Compound & Space group & Functional & Theoretical VBM–CBM gap [eV] & experiment \\
\hline
La₃Ni₄Si₄ & Immm & r2SCAN & 0.00 & band gap 0 eV (a metal, no gap) \\
CrCuGaO₄ & P4₁22 & HSE06 & 2.36 & - \\
Mg₂O₈SnTa₂ & C2/c & HSE06 & 3.99 & - \\
AgNi₄S₈ & F4̄3m & HSE06 & 0.00 & - \\
ordered InSn₀.₅Si₀.₅P₂ & Fmm2 & HSE06 & 0.00 & - \\
BiInMg & Pnma & HSE06 & 0.00 & - \\
AgIn₄Ti₂ & I4/mmm & r2SCAN & 0.00 & - \\
K3EuP2S8 & P21 & r2SCAN+rVV10 & 0.00 & - \\